Calculated properties

r2SCAN+D4, averaged at 300 K predicts that WMo3Te6Se2 [P-6m2] has a direction-averaged hole mass of 1.21 m_0.
hybrid DFT (HSE06) gives Li3Sb2Y [P-3m1] an atomic volume of 21.1 A^3/atom.
r2SCAN, from the Fermi surface gives AlB2-type CaGa2 [P6/mmm] an average Drude plasma frequency of 4.48 eV.
anisotropic Eliashberg theory in PBEsol gives Ga2Lu [Imma] a superconducting critical temperature Tc (anisotropic Migdal–Eliashberg) of 0.3 K.
Experiment gives PdAu3 (alloy, Fm-3m) a formation enthalpy of -32 kJ/mol (298 K, direct reaction calorimetry). DFT (r2SCAN) predicts that L12 PdAu3 [Pm-3m] has a heat of formation of -0.09 eV/atom.
isotropic Eliashberg theory in PBEsol predicts that TiReTc2 [I4/mmm] has an isotropic Eliashberg Tc of 9.5 K.
r2SCAN+rVV10 predicts that Pb2O(CO3) [P212121] (gap: HSE06, wavelength: 589, thickness: 500) has a calculated Kane energy at the minimum direct band gap of 0.52 eV.
r2SCAN+rVV10 predicts that Rb6Te7Zn2 [Cmmm] has a magnetization M of 0.00 μB per atom.
GW (G₀W₀@r2SCAN) gives I3P12Y [P-1] (start: r²SCAN) a calculated electronic band gap of 1.01 eV.
hybrid DFT (HSE06) predicts that B2CaO6Si [R-3] has a low-frequency dielectric constant of 8.4.
r2SCAN with independent particles and HSE06's gap gives KO8P2Sb [R-3] a high-frequency dielectric constant ε∞ in the independent-particle approximation of 2.63, a V-number of 54.3, a polarization anisotropy of the absorption onset of 0.16 eV and a linear absorption coefficient at a wavelength of 589 nm of 0.00 per μm.
r2SCAN+U gives F4LiMo [Cmmm] an atomic volume of 11.9 A^3/atom.